| formula | symmetry | measured | method | result |
|---|---|---|---|---|
| POBr3 | Pnma, orthorhombic | - | HSE06+D3 | frequency of the highest optical mode at Γ calculated with the HSE06 hybrid functional, neglecting LO–TO splitting 1286 cm-1; strongest IR line intensity normalized to the sum of all IR intensities, calculated with HSE06 34 %; band strength A of the most intense infrared absorption with the HSE06 hybrid functional 433 km/mol per formula unit; volume-normalized sum of all IR mode intensities calculated with HSE06 9.29 km/mol per Å³; HSE06 frequency of the most intense IR mode 475 cm-1 |
| BaSrLaBiO6 | P-1 | - | hybrid DFT (HSE06) | frequency of the highest optical mode at Γ calculated with the HSE06 hybrid functional, neglecting LO–TO splitting 652 cm-1; band strength A of the most intense infrared absorption with the HSE06 hybrid functional 997 km/mol per formula unit; volume-normalized sum of all IR mode intensities calculated with HSE06 50.78 km/mol per Å³; strongest IR line intensity normalized to the sum of all IR intensities, calculated with HSE06 12 % |
| MgCrF6 | R-3, rhombohedral | - | hybrid DFT (HSE06) | frequency of the highest optical mode at Γ calculated with the HSE06 hybrid functional, neglecting LO–TO splitting 678 cm-1; band strength A of the most intense infrared absorption with the HSE06 hybrid functional 1392 km/mol per formula unit; volume-normalized sum of all IR mode intensities calculated with HSE06 32.71 km/mol per Å³; strongest IR line intensity normalized to the sum of all IR intensities, calculated with HSE06 41 %; HSE06 frequency of the most intense IR mode 600 cm-1 |
| Cd2Mn3O8 | C2/m, monoclinic | - | hybrid DFT (HSE06) | frequency of the highest optical mode at Γ calculated with the HSE06 hybrid functional, neglecting LO–TO splitting 706 cm-1; band strength A of the most intense infrared absorption with the HSE06 hybrid functional 2306 km/mol per formula unit; volume-normalized sum of all IR mode intensities calculated with HSE06 82.94 km/mol per Å³; strongest IR line intensity normalized to the sum of all IR intensities, calculated with HSE06 19 % |
| NbSiO4 | I4_1/amd, tetragonal | - | hybrid DFT (HSE06) | frequency of the highest optical mode at Γ calculated with the HSE06 hybrid functional, neglecting LO–TO splitting 1074 cm-1; dS/dΩ of the strongest Raman line with ω > 50 cm⁻¹ (HSE06) 146.3 10⁻⁹ per cm and steradian; total Raman scattering efficiency above 50 cm⁻¹ (HSE06, LO modes excluded) 435.0 10⁻⁹ per cm and steradian; integrated intensity of the strongest Raman mode normalized to the total spectral area, calculated with HSE06 34 %; wavenumber of the most intense Raman band calculated with HSE06 1074 cm-1 |
| pyrophanite (MnTiO3) | R-3, rhombohedral | highest zone-centre phonon = 684 cm⁻¹ (ilmenite, ceramic, 300 K, Raman spectroscopy) | hybrid DFT (HSE06) | frequency of the highest optical mode at Γ calculated with the HSE06 hybrid functional, neglecting LO–TO splitting 699 cm-1; dS/dΩ of the strongest Raman line with ω > 50 cm⁻¹ (HSE06) 1303.2 10⁻⁹ per cm and steradian; total Raman scattering efficiency above 50 cm⁻¹ (HSE06, LO modes excluded) 2588.8 10⁻⁹ per cm and steradian; integrated intensity of the strongest Raman mode normalized to the total spectral area, calculated with HSE06 50 %; wavenumber of the most intense Raman band calculated with HSE06 699 cm-1 |
| ilmenite CdSnO3 | - | - | hybrid DFT (HSE06) | frequency of the highest optical mode at Γ calculated with the HSE06 hybrid functional, neglecting LO–TO splitting 634 cm-1; dS/dΩ of the strongest Raman line with ω > 50 cm⁻¹ (HSE06) 101.7 10⁻⁹ per cm and steradian; total Raman scattering efficiency above 50 cm⁻¹ (HSE06, LO modes excluded) 212.0 10⁻⁹ per cm and steradian; integrated intensity of the strongest Raman mode normalized to the total spectral area, calculated with HSE06 48 %; wavenumber of the most intense Raman band calculated with HSE06 634 cm-1 |
| Mg3NiO4 | Pm-3m, cubic | - | hybrid DFT (HSE06) | frequency of the highest optical mode at Γ calculated with the HSE06 hybrid functional, neglecting LO–TO splitting 542 cm-1; band strength A of the most intense infrared absorption with the HSE06 hybrid functional 2685 km/mol per formula unit; volume-normalized sum of all IR mode intensities calculated with HSE06 64.00 km/mol per Å³; strongest IR line intensity normalized to the sum of all IR intensities, calculated with HSE06 57 %; HSE06 frequency of the most intense IR mode 414 cm-1 |
| beta-GaN | - | highest zone-centre phonon = 552 cm⁻¹ | hybrid DFT (HSE06) | frequency of the highest optical mode at Γ calculated with the HSE06 hybrid functional, neglecting LO–TO splitting 550 cm-1; band strength A of the most intense infrared absorption with the HSE06 hybrid functional 1808 km/mol per formula unit; volume-normalized sum of all IR mode intensities calculated with HSE06 79.47 km/mol per Å³; strongest IR line intensity normalized to the sum of all IR intensities, calculated with HSE06 100 %; HSE06 frequency of the most intense IR mode 550 cm-1 |
| schafarzikite-type NiSb2O4 | - | - | hybrid DFT (HSE06) | frequency of the highest optical mode at Γ calculated with the HSE06 hybrid functional, neglecting LO–TO splitting 756 cm-1; dS/dΩ of the strongest Raman line with ω > 50 cm⁻¹ (HSE06) 480.8 10⁻⁹ per cm and steradian; total Raman scattering efficiency above 50 cm⁻¹ (HSE06, LO modes excluded) 1421.7 10⁻⁹ per cm and steradian; integrated intensity of the strongest Raman mode normalized to the total spectral area, calculated with HSE06 34 %; wavenumber of the most intense Raman band calculated with HSE06 691 cm-1 |
| Cu2ZnO4 | I4_1/amd, tetragonal | - | hybrid DFT (HSE06) | frequency of the highest optical mode at Γ calculated with the HSE06 hybrid functional, neglecting LO–TO splitting 719 cm-1; band strength A of the most intense infrared absorption with the HSE06 hybrid functional 2352 km/mol per formula unit; volume-normalized sum of all IR mode intensities calculated with HSE06 43.91 km/mol per Å³; strongest IR line intensity normalized to the sum of all IR intensities, calculated with HSE06 69 %; HSE06 frequency of the most intense IR mode 634 cm-1 |
| BaAgScTe3 | Cmcm, orthorhombic | - | hybrid DFT (HSE06) | frequency of the highest optical mode at Γ calculated with the HSE06 hybrid functional, neglecting LO–TO splitting 208 cm-1; dS/dΩ of the strongest Raman line with ω > 50 cm⁻¹ (HSE06) 424.7 10⁻⁹ per cm and steradian; total Raman scattering efficiency above 50 cm⁻¹ (HSE06, LO modes excluded) 1996.7 10⁻⁹ per cm and steradian; integrated intensity of the strongest Raman mode normalized to the total spectral area, calculated with HSE06 21 % |
| orthorhombic SiS2 | Ibam, orthorhombic | highest zone-centre phonon = 630 cm⁻¹ (bulk chain structure of edge-sharing tetrahedra, Raman) | HSE06+D3 | frequency of the highest optical mode at Γ calculated with the HSE06 hybrid functional, neglecting LO–TO splitting 643 cm-1; strongest IR line intensity normalized to the sum of all IR intensities, calculated with HSE06 78 %; band strength A of the most intense infrared absorption with the HSE06 hybrid functional 880 km/mol per formula unit; volume-normalized sum of all IR mode intensities calculated with HSE06 16.24 km/mol per Å³; HSE06 frequency of the most intense IR mode 486 cm-1 |
| trigonal Bi2Ge2Te5 | - | - | HSE06+D3 | frequency of the highest optical mode at Γ calculated with the HSE06 hybrid functional, neglecting LO–TO splitting 172 cm-1 |
| Sr2Cu2ZnO2S2 | I4/mmm, tetragonal | - | hybrid DFT (HSE06) | frequency of the highest optical mode at Γ calculated with the HSE06 hybrid functional, neglecting LO–TO splitting 545 cm-1; band strength A of the most intense infrared absorption with the HSE06 hybrid functional 1343 km/mol per formula unit; volume-normalized sum of all IR mode intensities calculated with HSE06 28.96 km/mol per Å³; strongest IR line intensity normalized to the sum of all IR intensities, calculated with HSE06 32 %; HSE06 frequency of the most intense IR mode 293 cm-1 |
| As4S3 | Pnma | highest zone-centre phonon = 368 cm⁻¹ (Raman) | HSE06+D3 | frequency of the highest optical mode at Γ calculated with the HSE06 hybrid functional, neglecting LO–TO splitting 393 cm-1; strongest IR line intensity normalized to the sum of all IR intensities, calculated with HSE06 29 %; band strength A of the most intense infrared absorption with the HSE06 hybrid functional 155 km/mol per formula unit; volume-normalized sum of all IR mode intensities calculated with HSE06 3.15 km/mol per Å³; HSE06 frequency of the most intense IR mode 379 cm-1 |
| Na2Al2Te3S | P1, triclinic | - | hybrid DFT (HSE06) | frequency of the highest optical mode at Γ calculated with the HSE06 hybrid functional, neglecting LO–TO splitting 451 cm-1; band strength A of the most intense infrared absorption with the HSE06 hybrid functional 705 km/mol per formula unit; volume-normalized sum of all IR mode intensities calculated with HSE06 9.34 km/mol per Å³; strongest IR line intensity normalized to the sum of all IR intensities, calculated with HSE06 31 %; HSE06 frequency of the most intense IR mode 380 cm-1 |
| CaCo2O4 | Pmmn | - | hybrid DFT (HSE06) | frequency of the highest optical mode at Γ calculated with the HSE06 hybrid functional, neglecting LO–TO splitting 715 cm-1; band strength A of the most intense infrared absorption with the HSE06 hybrid functional 1231 km/mol per formula unit; volume-normalized sum of all IR mode intensities calculated with HSE06 51.59 km/mol per Å³; strongest IR line intensity normalized to the sum of all IR intensities, calculated with HSE06 32 %; HSE06 frequency of the most intense IR mode 578 cm-1 |
| CuNbO3 | R3c, rhombohedral | - | hybrid DFT (HSE06) | frequency of the highest optical mode at Γ calculated with the HSE06 hybrid functional, neglecting LO–TO splitting 866 cm-1; band strength A of the most intense infrared absorption with the HSE06 hybrid functional 1812 km/mol per formula unit; volume-normalized sum of all IR mode intensities calculated with HSE06 148.99 km/mol per Å³; strongest IR line intensity normalized to the sum of all IR intensities, calculated with HSE06 22 % |
| CdTe | - | highest zone-centre phonon = 141 cm⁻¹ (Raman scattering) | hybrid DFT (HSE06) | frequency of the highest optical mode at Γ calculated with the HSE06 hybrid functional, neglecting LO–TO splitting 135 cm-1; band strength A of the most intense infrared absorption with the HSE06 hybrid functional 248 km/mol per formula unit; volume-normalized sum of all IR mode intensities calculated with HSE06 3.49 km/mol per Å³; strongest IR line intensity normalized to the sum of all IR intensities, calculated with HSE06 100 %; HSE06 frequency of the most intense IR mode 135 cm-1 |
| CsSm2CuSe4 | Cmcm, orthorhombic | - | hybrid DFT (HSE06) | frequency of the highest optical mode at Γ calculated with the HSE06 hybrid functional, neglecting LO–TO splitting 199 cm-1; dS/dΩ of the strongest Raman line with ω > 50 cm⁻¹ (HSE06) 213.3 10⁻⁹ per cm and steradian; total Raman scattering efficiency above 50 cm⁻¹ (HSE06, LO modes excluded) 1301.6 10⁻⁹ per cm and steradian; integrated intensity of the strongest Raman mode normalized to the total spectral area, calculated with HSE06 16 % |
| LaSI | Pbca, orthorhombic | - | HSE06+D3 | frequency of the highest optical mode at Γ calculated with the HSE06 hybrid functional, neglecting LO–TO splitting 320 cm-1; dS/dΩ of the strongest Raman line with ω > 50 cm⁻¹ (HSE06) 198.5 10⁻⁹ per cm and steradian; integrated intensity of the strongest Raman mode normalized to the total spectral area, calculated with HSE06 25 %; total Raman scattering efficiency above 50 cm⁻¹ (HSE06, LO modes excluded) 794.7 10⁻⁹ per cm and steradian; wavenumber of the most intense Raman band calculated with HSE06 196 cm-1 |
| rock-salt SrPo | - | - | hybrid DFT (HSE06) | frequency of the highest optical mode at Γ calculated with the HSE06 hybrid functional, neglecting LO–TO splitting 102 cm-1; band strength A of the most intense infrared absorption with the HSE06 hybrid functional 268 km/mol per formula unit; volume-normalized sum of all IR mode intensities calculated with HSE06 3.34 km/mol per Å³; strongest IR line intensity normalized to the sum of all IR intensities, calculated with HSE06 100 %; HSE06 frequency of the most intense IR mode 102 cm-1 |
| Cd2OS | I-42d, tetragonal | - | hybrid DFT (HSE06) | frequency of the highest optical mode at Γ calculated with the HSE06 hybrid functional, neglecting LO–TO splitting 431 cm-1; band strength A of the most intense infrared absorption with the HSE06 hybrid functional 710 km/mol per formula unit; volume-normalized sum of all IR mode intensities calculated with HSE06 23.26 km/mol per Å³; strongest IR line intensity normalized to the sum of all IR intensities, calculated with HSE06 38 %; HSE06 frequency of the most intense IR mode 246 cm-1 |